At the PBEsol level, CMg3Te (Pm-3m) ((001) biaxial strain, ε = -0.8%) shows an atomic volume of 18 Å³ per atom.

According to MACE-MPA-0 (machine-learned potential), In3Cu5O4 (C2/m) has an atomic volume of 17 Å³ per atom.

According to PBE, rutile germanium dioxide ((001) biaxial strain, ε = +0.5%) has an atomic volume of 10 Å³ per atom. As measured, unstrained GeO2 (P42/mnm) has a volume of 9.23 Å³/atom (diffraction).

At the Vashishta (force field) level, 21R-silicon carbide ((0001) biaxial strain, ε = -0.8%) shows an atomic volume of 10 Å³ per atom. Experiment gives unstrained SiC (P3m1) a volume of 10.33 Å³/atom (diffraction).

According to rigid-ion Morse (force field), ilmenite-type manganese metastannate ((0001) biaxial strain, ε = -3%) has an atomic volume of 12 Å³ per atom. In experiments on unstrained MnSnO3 (R-3), the volume is 12.02 Å³/atom (diffraction).

According to r2SCAN, PbTi3 (P6_3/mmc) ((0001) biaxial strain, ε = +3.6%) has an atomic volume of 19 Å³ per atom.

According to PBE, nickel (Ni) has an atomic volume of 11 Å³ per atom. In experiments on it, the volume is 10.94 Å³/atom (diffraction).

At the r2SCAN+D3(BJ) level, ordered Zr0.5Ti0.5Se2 (P2/m) ((100) biaxial strain, ε = -2.4%) shows an atomic volume of 23 Å³ per atom. Measurements on unstrained Zr0.5Ti0.5Se2 (P2/m) find a volume of 23.13 Å³/atom (diffraction).

At the PET-OMat-S (machine-learned potential) level, Al2CuRu (P4/mmm) shows an atomic volume of 13 Å³ per atom.

According to PET-OMAD-S (machine-learned potential), GeSi3C3Sn (Cm) (+2.25% biaxial strain in the (001) plane) has an atomic volume of 14 Å³ per atom.

At the PBE level, Co2Ni2Si5Ti3 (Pmm2) ((001) biaxial strain, ε = +2%) shows an atomic volume of 14 Å³ per atom.

At the GFN1-xTB (tight binding) level, ordered Sn0.1Si0.4Ge0.5 (I-4m2) ([110] axis strained uniaxially by +1%) shows an atomic volume of 24 Å³ per atom.

According to r2SCAN, Ag5SnPbO6 (P312) (-0.75% uniaxial strain along [11-20]) has an atomic volume of 15 Å³ per atom.

According to PBEsol, Na3InF6 (Fm-3m) has an atomic volume of 15 Å³ per atom.

At the PBE level, β-copper(I) chloride ((0001) biaxial strain, ε = -1.5%) shows an atomic volume of 20 Å³ per atom. When unstrained CuCl (P63mc) is measured, the volume is 21.25 Å³/atom (diffraction).

At the EAM (force field) level, AuPd2 (Immm) shows an atomic volume of 15 Å³ per atom.

At the CHGNet 0.3.0 (machine-learned potential) level, ζ-niobium pentoxide shows an atomic volume of 13 Å³ per atom. When it is measured, the volume is 11.91 Å³/atom (diffraction).

At the PBE level, HfSiO4 (F-43m) shows an atomic volume of 23 Å³ per atom. Experimentally, HfSiO4 (I41/amd) has a volume of 10.73 Å³/atom (diffraction).

At the r2SCAN+rVV10 level, AlGa2O6Sc (P-6m2) shows an atomic volume of 10 Å³ per atom.

At the PBEsol+D3(BJ) level, Al3AsP2 (P3m1) shows an atomic volume of 21 Å³ per atom.

According to PET-OMAD-S (machine-learned potential), Cd2SSe (R-3m) has an atomic volume of 21 Å³ per atom.

At the CHGNet 0.3.0+D3(BJ) (machine-learned potential) level, Ce2O6Zr (P-3m1) ((0001) biaxial strain, ε = +0.8%) shows an atomic volume of 13 Å³ per atom.

At the MACE-MPA-0 (machine-learned potential) level, antifluorite Na2Se (Fm-3m) (-1% uniaxial strain along [001]) shows an atomic volume of 27 Å³ per atom. Measurements on unstrained Na2Se (Fm-3m) find a volume of 26.31 Å³/atom (diffraction).

At the PBEsol level, In2N7Sc5 (C2/m) shows an atomic volume of 12 Å³ per atom.

At the PET-OMAD-S (machine-learned potential) level, Mg2Al5 (C2/m) shows an atomic volume of 18 Å³ per atom.

At the r2SCAN level, zinc sulfide (ZnS) (P6_3mc) ((0001) biaxial strain, ε = -0.8%) shows an atomic volume of 19 Å³ per atom. In experiments on unstrained ZnS (16-layer polytype, P63mc), the volume is 19.78 Å³/atom (diffraction).

According to MACE-MPA-0+D3(BJ) (machine-learned potential), GeHfO8Si2 (Pmmm) (at 20 GPa) has an atomic volume of 9 Å³ per atom.

At the r2SCAN+D3(BJ) level, NbSe8W3 (Pmm2) shows an atomic volume of 21 Å³ per atom.

According to PBEsol, ordered Mg0.25Zn0.75O (Pm) ((010) biaxial strain, ε = -0.75%) has an atomic volume of 12 Å³ per atom.

According to TPSS, C2SiZr (P6_3mc) has an atomic volume of 13 Å³ per atom.

At the PET-MAD-S 1.6 (machine-learned potential) level, GeTe2Zn (R-3m) shows an atomic volume of 25 Å³ per atom.

According to PBE, ordered PtGe0.5Si0.5 (Pmn2_1) has an atomic volume of 16 Å³ per atom.